DFT results

formula; space group; system; theory; remark; result; measured
beta-silver aluminate; -; -3.6% biaxial strain in the (001) plane; r²SCAN+D3(BJ); -; calculated band gap Eg 1.38 eV; unstrained AgAlO2 (Pna21): band gap 2.8 eV (powder)
ScSe (scandium monoselenide); F-43m, cubic; -; vdW-DF-cx; -; "density of states N(E) averaged over approximately EF ± 0.2 eV 0.660 states/eV per atom; average Fermi velocity 4.159 10⁵ m/s; total-energy difference E − E_P63/mmc 457.4 meV per atom"; -
Ti4CuZn; P4/mmm; -; MACE-MPA-0 (machine-learned potential); -; mean atomic volume 15.8 Å³/atom; -
As1 Be2 Ge2 P3; C2, monoclinic; -; PBEsol; without LO-TO splitting; highest optical phonon frequency at Γ 610 1/cm; -